At the PET-MAD-S 1.6 (machine-learned potential) level, Lu₃Si₂F (P-4m2) (remark: doubtful: it relaxed to a cell whose proportions differ from the given one's by over 8%) shows a lowest optical phonon frequency at Γ (imaginary shown as negative) of 57.44 1/cm. At the PET-OMAD-S (machine-learned potential) level, Nb₃Tl (Pm-3n) shows a V/N of 18.4 A^3/atom. When Nb3Tl (Pm-3n) is measured, the volume is 18.58 Å³/atom (diffraction). According to LAK, Rb₂CsScF₆ (I4/m) (biaxial ε∥ = -2.4%, (110) plane) (remark: doubtful) has a direction-averaged hole mass mh (harmonic mean) of 3.538 m₀. According to PBEsol, Li₂Ca (Fd-3m) has a V/N of 27.2 A^3/atom. When it is measured, the volume is 28.94 Å³/atom (diffraction). At the r²SCAN level, AlZr2NbO8 (I-4) (-3% uniaxial strain along [001], other dimensions held) (remark: doubtful) shows a direction-averaged hole mass mh (harmonic mean) of 1.635 m₀. According to CHGNet 0.3.0+D3(BJ) (machine-learned potential), Ga3Al2As3Sb2 (I-4m2) has a lowest optical phonon frequency at Γ (imaginary shown as negative) of -48.27 1/cm. At the LDA level, Ge₄S₂SeTe (Pm) (biaxial ε∥ = +1%, (001) plane) shows a calculated bandgap of 0.51 eV. According to r²SCAN+rVV10, Ta₂N₂PI (Pc) has a density of states within about 0.4 eV of the Fermi energy of 0.373 states/eV per atom. According to MACE-MPA-0 (machine-learned potential), ZnSnPBi (Pmm2) has a V/N of 28.6 A^3/atom. According to GW (G0W0@PBEsol), zinc-blende cadmium telluride has a calculated bandgap of 1.13 eV. Experiment gives it a band gap of 1.56 eV (0 K). At the WC level, Ta4NbHfC4 (C2/m) shows a calculated bandgap of 0.00 eV. At the PBEsol level, TiPd₂Zn (P4/mmm) shows a density of states within about 0.2 eV of the Fermi energy of 0.894 states/eV per atom and an avg. Fermi velocity vF of 2.759 10⁵ m/s. According to LDA, InSbSe2Te (R3m) has a G_Hill of 15.58 GPa, a VRH Young's modulus of 41.71 GPa, an elastic tensor component C11 of 87.91 GPa, an elastic tensor component C12 of 39.55 GPa and an elastic tensor component C13 of 29.52 GPa. At the PET-OMat-S (machine-learned potential) level, ordered PdGe₀.₂₅Si₀.₇₅ (R3) (remark: without LO-TO splitting) shows an ω_max(Γ) of 256 1/cm. At the PBEsol level, Al₂BN₃ (P6₃mc) shows a calculated smallest direct gap of 4.519 eV. According to PBEsol, baddeleyite (zirconia) has an electron band mass of 1.40 m₀. At the PBEsol level, Cu2HfVO4 (P4/mmm) shows a magnetic moment per atom of 0.29 μ_B/atom. According to PBE, La₂MnRhAl₂ (P2₁/m) has a formation energy from the elements of -0.44 eV per atom. At the LDA level, rutile hafnium oxide (P4₂/mnm) (remark: doubtful: it includes the strain energy of another functional's geometry) shows a formation energy from the elements of -3.91 eV per atom. Experiment gives HfO2 (phase not stated) a formation enthalpy of -271.1 kcal/mol (298 K). According to Stillinger-Weber (force field), Cd₃SSeTe (P1) (Cm atomic arrangement with 71% mixed pairs) has a V/N of 28.6 A^3/atom. According to PET-MAD-S 1.6 (machine-learned potential), TiSnS₄ (Imma) has a formation energy from the elements of -1.00 eV per atom. At the PET-OMAD-S (machine-learned potential) level, NbW₂ (I4/mmm) shows a bulk modulus B0 of 242 GPa. According to SevenNet-0+D3(BJ) (machine-learned potential), ScCu₂InO₄ (C2/m) has a G_Hill of 29.91 GPa, a VRH Young's modulus of 83.41 GPa, a νH of 0.394, a vL (polycrystal) of 5.606 km s⁻¹, a polycrystalline shear wave velocity of 2.342 km s⁻¹ and a Debye characteristic temperature from elastic data of 332.4 K. According to PBE, CaAl₂HfO₆ (Imm2) has a ρ of 5.998 g/cm^3, a nearest-neighbor distance averaged over all atoms of 1.951 angstrom, a lattice parameter along the a axis of 5.271 angstrom, a b-axis lattice constant of 7.495 angstrom, a unit-cell edge length c of 5.165 angstrom and a ⟨d⟩ from the Ca site to its 5 NNs of 2.358 angstrom.